Simulation summary

compound	symmetry	case	method	remark	result	experiment
Co5CuTi6	Cmmm	-	SevenNet-0 (machine-learned potential)	-	average volume per atom 13.3 A^3/atom	-
CuEuFTe	P4/nmm	-	B3PW91	-	calculated bandgap 2.34 eV	-
Cu4GeHg2O8Sn	Amm2	-	DFT-PBEsol	-	average volume per atom 13.2 A^3/atom	-
HfO6TaV2	R3	lattice fixed to that of TiTaV2O6	WC	-	calculated bandgap 0.00 eV	-
TiNi7	P-6m2	on the lattice of VNi7	PBEsol+SOC	-	largest local magnetic moment (spin contribution) 0.259 μ_B; highest atom-resolved orbital moment mL in absolute value 0.025 μ_B	-
Na2TiF6 (sodium fluorotitanate)	P-31m	lattice fixed to that of Na2ZrF6	WC+SOC	-	calculated Eg^dir 4.912 eV	-
AsKMn	P4/nmm	pressure: 4.5 GPa	PBEsol+SOC	-	density of states N(E) averaged over approximately EF ± 0.2 eV 0.540 states/eV per atom; largest local magnetic moment (spin contribution) 1.607 μ_B; highest atom-resolved orbital moment mL in absolute value 0.028 μ_B	-
O2Sc2Se	P-3m1	-	DFT-PBEsol	-	softest optical mode frequency at q = 0 (negative if unstable) 149.8 1/cm	-
CF5NS2	P-1	pressure: 4.5 GPa	DFT-r2SCAN	-	calculated Eg^dir 3.614 eV	-
BaNi3	R-3m	-	DFT-PBEsol	-	density of states N(E) averaged over approximately EF ± 0.2 eV 0.920 states/eV per atom; Fermi-surface average of vF 2.746 10⁵ m/s	-
Au2CdGeS4	Pmn21	-1.6% biaxial strain parallel to (100)	DFT-r2SCAN	doubtful	hole effective mass (harmonic mean over directions) 0.763 m0	-
Al2As2Ga3InSb4	P1	uniaxial [010] strain of +2%, laterally clamped	EV93	-	calculated bandgap 0.51 eV	-
chalcopyrite zinc germanium arsenide	-	uniaxial strain ∥ [100]: +0.8%	r²SCAN0	-	calculated bandgap 1.77 eV	unstrained ZnGeAs2 (chalcopyrite, I-42d): band gap 1.15 eV (300 K)
Li2S6SiTl2	Cc	-	DFT-HSE06	-	crystal density 4.221 g/cm3; nearest-neighbor distance averaged over all atoms 2.336 angstrom; lattice parameter a 12.34 angstrom; lattice constant b 7.092 angstrom; lattice parameter c 12.34 angstrom; conventional unit cell angle β 110.4 degrees	-
Au6BiCd	Pmm2	-	DFT-r2SCAN	-	density of states N(E) averaged over approximately EF ± 0.2 eV 0.237 states/eV per atom	-
Cu2ZnSiS4 (copper zinc silicon sulfide)	Pmn21	uniaxial strain ∥ [001]: -0.75%	DFT-HSE06	-	lattice parameter a 7.357 angstrom; lattice constant b 6.483 angstrom; lattice parameter c 6.106 angstrom; crystal density 3.978 g/cm3; nearest-neighbor distance averaged over all atoms 2.199 angstrom; minimum first-shell coordination distance d_min of Zn 2.326 angstrom	Cu2ZnSiS4 (Pmn21): a = 7.437, b = 6.4, c = 6.139 Å (296 K, diffraction, on the paper's own axes); unstrained Cu2ZnSiS4 (orthorhombic wurtz-stannite, Pmn21): density 3.94 g/cm³ (observed)
BaIrPtO6	P312	+0.5% biaxial strain in the (0001) plane	OFR2	-	average volume per atom 15.2 A^3/atom	-
AsCs2Eu2Sb	P4mm	-	DFT-r2SCAN	-	C44 4.94 GPa; largest local magnetic moment (spin contribution) 6.585 μ_B; Poisson's ratio (Voigt–Reuss–Hill average) 0.300; longitudinal sound velocity vl (polycrystalline) 2.383 km s⁻¹; isotropic aggregate VS 1.273 km s⁻¹; Debye characteristic temperature from elastic data 120.9 K	-
MnSn2 (manganese distannide)	I4/mcm	+2.4% biaxial strain parallel to (110), zero out-of-plane strain	DFT-r2SCAN	-	magnetic moment 1.18 Bohr magnetons per atom	-
Se4TaV	P2/c	-	DFT-PBEsol	without LO-TO splitting	highest optical phonon frequency at Γ 302 1/cm	-
Ge3PbTe4	R3m	-	DFT (LDA)	-	calculated bandgap 0.50 eV	-
Pb3SSe2	C2/m	chemically ordered, C2/m	DFT-HSE06	-	ΔHf -0.59 eV/atom	-
AgInLiTaTe4	P222	-	DFT-r2SCAN	-	crystal density 5.598 g/cm3; nearest-neighbor distance averaged over all atoms 2.753 angstrom; lattice parameter a 5.821 angstrom; lattice constant b 6.682 angstrom; lattice parameter c 7.023 angstrom; In-site bond length averaged over the 4 nearest neighbours 2.933 angstrom	-
La3Mg3Pd2Ru	P-62m	-	r²SCAN+rVV10	-	average volume per atom 23.3 A^3/atom	-
Bi2P2ScTi3	P-3m1	P3m1 chemical order, 2% hetero-pairs	r²SCAN+SOC	doubtful: a label or description may not fit the structure that was computed	density of states N(E) averaged over approximately EF ± 0.4 eV 0.569 states/eV per atom; ΔE relative to the P3m1 ordered structure (24% unlike pairs) -9.984 meV per atom	-
Cd3GeS3Te	Amm2	-	DFT-HSE06	doubtful: it includes the strain energy of another functional's geometry	ΔHf -0.48 eV/atom	-
CsGe2KSb2	P3m1	-	PET-OMat-S (machine-learned potential)	-	ΔHf -0.24 eV/atom	-
Y4LuSb5	I4/m	-	mBEEF	-	density of states N(E) averaged over approximately EF ± 0.2 eV 0.117 states/eV per atom	-
Ge2In4La3	C2/m	-	r²SCAN+SOC	-	average volume per atom 27.9 A^3/atom	-
Al4Co5Fe	P4/mmm	pressure: 10 GPa	DFT-r2SCAN	-	density of states N(E) averaged over approximately EF ± 0.2 eV 0.249 states/eV per atom; spin polarization ratio near the Fermi energy 50.93 %; largest local magnetic moment (spin contribution) 2.959 μ_B	-
Ba3CuFe2O8	Pmmm	-	DFT-HSE06	-	magnetic moment 0.61 Bohr magnetons per atom	-
Rb2Ag2HfS4	C222	-	rMS-RPBEl	-	hole effective mass (harmonic mean over directions) 0.863 m0	-